K2WCl6 (Fm-3m); GGA-PBE; bulk elastic modulus: 12 GPa
InNaO (P4/mmm, tetragonal); DFT-LDA; bulk elastic modulus: 62 GPa
CaMg2As2 (P-3m1); r²SCAN; bulk elastic modulus: 55 GPa
BiGa (F-43m, cubic), on the lattice of GaSb; SevenNet-0 (machine-learned potential); bulk elastic modulus: 59 GPa
As8GeSi3Zn4 (P-4, tetragonal); MACE-MPA-0+D3(BJ) (machine-learned potential); bulk elastic modulus: 76 GPa
InGaP2 (R3m), on the lattice of InGaAs2; GGA-PBEsol; bulk elastic modulus: 41 GPa
ScN (P63mc), on the lattice of InN; GGA-PBEsol; bulk elastic modulus: 100 GPa; vs experiment: ScN (Fm-3m): bulk modulus = 221 GPa (powder, synchrotron XRD in a diamond anvil cell to 53.9 GPa)
Sn3CSi (R3m); PET-MAD-S 1.6 (machine-learned potential); bulk elastic modulus: 45 GPa
BaO6SrZr2 (Fm-3m, cubic); SevenNet-0+D3(BJ) (machine-learned potential); bulk elastic modulus: 161 GPa
LaIn3 (Pm-3m); GGA-PBE; bulk elastic modulus: 49 GPa
Cd3SSe3Zn (R3m, rhombohedral); rev-vdW-DF2; bulk elastic modulus: 52 GPa
Si4TiW2Zr (Pmm2, orthorhombic); SevenNet-0 (machine-learned potential); bulk elastic modulus: 178 GPa
Heusler Co2SnTa; r²SCAN (remark: doubtful: the cell is unstable against strain in DFT); bulk elastic modulus: 202 GPa
O4SiTi (F-43m, cubic); GGA-PBE; bulk elastic modulus: 111 GPa
MgN2Sn (R3m, rhombohedral); GGA-PBEsol; bulk elastic modulus: 122 GPa
YInN2 (R-3m); GGA-PBE; bulk elastic modulus: 152 GPa
Sr2FeNiO6 (P4/mmm); MACE-MPA-0 (machine-learned potential); bulk elastic modulus: 129 GPa
TiNbC2 (P4/mmm); r²SCAN; bulk elastic modulus: 291 GPa
As5GaIn5P (P3m1, trigonal); PET-OMat-S+D3(BJ) (machine-learned potential); bulk elastic modulus: 56 GPa
Hf3Nb2O10 (I4/mmm); MACE-MPA-0 (machine-learned potential); bulk elastic modulus: 270 GPa
T2-B2SiTa5; PET-OMat-S (machine-learned potential); bulk elastic modulus: 244 GPa
C2GeMn6Zn (P4/mmm, tetragonal); PET-OMat-S (machine-learned potential); bulk elastic modulus: 137 GPa
CaO3Ta (Pm-3m, cubic); GGA-PBEsol; bulk elastic modulus: 203 GPa
Ti (Fm-3m); optB86b-vdW; bulk elastic modulus: 114 GPa; vs experiment: Ti (phase not stated): bulk modulus = 109.5 GPa (80 K)
B2 CuZn; RPBE; bulk elastic modulus: 101 GPa; vs experiment: bulk modulus = 116.2 GPa (298 K, adiabatic)
Cd4Zn2S5Te (P3m1); GGA-PBE; bulk elastic modulus: 53 GPa
Hf3N5Zr2 (Immm, orthorhombic); SevenNet-l3i5 (machine-learned potential); bulk elastic modulus: 256 GPa
Bi3Nb2Ta (Cm, monoclinic); PET-OMat-S+D3(BJ) (machine-learned potential); bulk elastic modulus: 125 GPa
Pt2Si (Fm-3m, cubic); r²SCAN; bulk elastic modulus: 230 GPa
infinite-layer CaCuO2; SevenNet-0 (machine-learned potential); bulk elastic modulus: 114 GPa; vs experiment: bulk modulus = 96 GPa
Fe (Fm-3m); GGA-PBE (remark: doubtful); bulk elastic modulus: 285 GPa; vs experiment: Fe (Im-3m): bulk modulus = 160 GPa (approximate)
YAl2 (Fd-3m); DFT-LDA; bulk elastic modulus: 88 GPa; vs experiment: bulk modulus = 80 GPa